{"formula": "Cu2Sb-type MnAlGe", "sg": "P4/nmm", "case": "+2% uniaxial strain along [001]", "xc": "vdW-DF-cx", "density of states within about 0.2 eV of the Fermi level [states/eV per atom]": 0.419, "spin polarisation near the Fermi level [%]": 9.65, "largest spin moment on one atom [μB]": 2.241, "experiment": "unstrained MnAlGe (P4/nmm): ordered moment = 1.4 μB (powder, for Mn, neutron diffraction)"}
{"formula": "WMoRuNi", "sg": "Pmmm", "xc": "DFT-PBEsol", "volume [Å³/atom]": 14}
{"formula": "Sc2ZnAl intermetallic", "sg": "P4/mmm", "xc": "HSEsol", "remark": "without LO-TO splitting", "highest zone-center phonon [cm-1]": 285}
{"formula": "SnGe9", "sg": "Imm2", "xc": "DFT-HSE06", "remark": "doubtful", "calculated band gap [eV]": 0.3, "experiment": "Ge0.9Sn0.1 (alloy, Fd-3m): smallest direct gap = 0.53 eV (film, 59 nm, 82 K, photovoltage spectroscopy)"}
{"formula": "NiAuSn intermetallic", "sg": "I4/mmm", "xc": "MACE-MPA-0 (machine-learned potential)", "lowest optical phonon at the zone centre (negative if imaginary) [cm⁻¹]": 55.90}
{"formula": "Cs2ZnSn intermetallic", "sg": "Cmcm", "xc": "DFT-PBEsol", "bulk modulus [GPa]": 12}
{"formula": "B19 VPt", "sg": "Pmma", "case": "-0.8% uniaxial strain along [010]", "xc": "DFT-HSE06", "remark": "without LO-TO splitting", "highest zone-center phonon [cm-1]": 257}
{"formula": "niobium indium gallium carbide (Nb4InGaC2)", "sg": "P-6m2", "xc": "DFT-PBEsol", "remark": "without LO-TO splitting", "highest zone-center phonon [cm-1]": 652}
{"formula": "alpha-Ti", "sg": "P63/mmc", "xc": "DFT-HSE06", "density of states within about 0.4 eV of the Fermi level [states/eV per atom]": 0.670}
{"formula": "Sr3As2", "sg": "P-3m1", "xc": "AM05", "electron effective mass [m_e]": 0.43}
{"formula": "Cu3AsS4", "sg": "P-43m", "case": "+2% axial strain in the [110] direction", "xc": "PET-OMat-S (machine-learned potential)", "lowest optical phonon at the zone centre (negative if imaginary) [cm⁻¹]": 74.32}
{"formula": "titanium niobium carbide (TiNb2C2)", "sg": "Immm", "xc": "optB86b-vdW", "density of states within about 0.2 eV of the Fermi level [states/eV per atom]": 0.525}
{"formula": "YCuTe2O8", "sg": "P-1", "xc": "SOGGA", "volume [Å³/atom]": 12}
{"formula": "MgCdSSe", "sg": "P6_3mc", "xc": "DFT-PBEsol", "electron effective mass [m_e]": 0.14}
{"formula": "cesium potassium sodium antimonide (CsKNaSb)", "sg": "P-3m1", "case": "-1.5% axial strain in the [11-20] direction", "xc": "DFT-HSE06", "calculated smallest direct gap [eV]": 0.950, "energy relative to the unstrained cell [meV/atom]": 0.717, "uniaxial stress, positive in tension [GPa]": -0.369}
{"formula": "Hf3ZrCN3", "sg": "I4mm", "xc": "DFT-PBEsol", "formation energy [eV/atom]": -1.7}
{"formula": "Sn3SSe5", "sg": "R3", "case": "sheared by +1.2% between the [1-100] and [11-20] axes", "xc": "RS-DDH", "calculated smallest direct gap [eV]": 1.539, "experiment": "unstrained Sn3SSe5 (alloy, P-3m1): optical gap = 1.41 eV (300 K, piezoreflectance)"}
{"formula": "enargite-type Cu3PS4", "xc": "PBEsol+D3(BJ)", "calculated band gap [eV]": 1.1}
{"formula": "TaPd intermetallic", "sg": "Pmma", "xc": "MACE-MPA-0 (machine-learned potential)", "lowest optical phonon at the zone centre (negative if imaginary) [cm⁻¹]": 37.78}
{"formula": "Zr4AuCu intermetallic", "sg": "Cmmm", "xc": "DFT-PBEsol", "lowest optical phonon at the zone centre (negative if imaginary) [cm⁻¹]": 55.13}
{"formula": "vanadium ruthenium germanide (VRuGe)", "sg": "P-6m2", "case": "lattice fixed to that of NbRuGe", "xc": "PET-MAD-S 1.6 (machine-learned potential)", "remark": "without LO-TO splitting", "highest zone-center phonon [cm-1]": 236}
{"formula": "magnesium zinc selenide (Mg2Zn5Se7)", "sg": "R3m", "xc": "DFT-PBEsol", "elastic Debye temperature [K]": 255.2}
{"formula": "TiGaAs", "sg": "P4/nmm", "xc": "DFT-r2SCAN", "resistivity from phonons at 300 K (in the basal plane) [μΩ cm]": 38.51, "resistivity from phonons at 300 K (along c) [μΩ cm]": 64.33, "electron-phonon coupling constant λ": 1.177, "electrons' mean free path at 300 K [nm]": 2.684}
{"formula": "InAl3P2Sb2", "sg": "P-4m2", "xc": "DFT-HSE06", "formation energy [eV/atom]": -0.4}
{"formula": "SrCaBi2B2S8", "sg": "Cm", "xc": "DFT-r2SCAN", "remark": "doubtful", "hole mass (harmonic mean over directions) [m_e]": 0.680}
{"formula": "CaYSeS", "sg": "R3m", "xc": "r²SCAN+rVV10", "density of states within about 0.2 eV of the Fermi level [states/eV per atom]": 0.342, "mean Fermi velocity [10⁵ m/s]": 6.382}
{"formula": "Ir2PtNi intermetallic", "sg": "I-4m2", "case": "+1.5% biaxial strain parallel to (001)", "xc": "AM05", "density of states within about 0.2 eV of the Fermi level [states/eV per atom]": 1.193, "mean Fermi velocity [10⁵ m/s]": 3.332, "energy relative to the unstrained cell [meV/atom]": 8.903, "mean in-plane stress, positive in tension [GPa]": 7.009}
{"formula": "Ti2Sn3S4Se6", "sg": "P3m1", "xc": "rVV10", "remark": "without LO-TO splitting", "highest zone-center phonon [cm-1]": 317}
{"formula": "AlIn2GaTe2SeS", "sg": "Cm", "xc": "optB86b-vdW", "remark": "doubtful: it includes the strain energy of another functional's geometry", "energy of mixing from In3GaTe2SeS and Al3GaTe2SeS in the Cm structure [meV/atom]": 2.545}
{"formula": "lithium gold carbide (LiAuC2)", "sg": "P-6m2", "xc": "AFQMC", "cohesive energy [eV/atom]": 4.876}
{"formula": "GaAl3N3P", "sg": "Cm", "case": "+3% biaxial strain in the (010) plane", "xc": "DFT (LDA)", "volume [Å³/atom]": 13}
{"formula": "WC-type OsB", "xc": "DFT-r2SCAN", "density [g/cm³]": 16.10, "mean distance to the nearest neighbour [Å]": 2.200, "lattice constant a [Å]": 2.888, "lattice constant c [Å]": 2.871, "mean distance from the Os site to its 6 nearest neighbours [Å]": 2.200, "experiment": "a = 2.876, c = 2.871 Å (experimental value quoted from the source's ref. 10)"}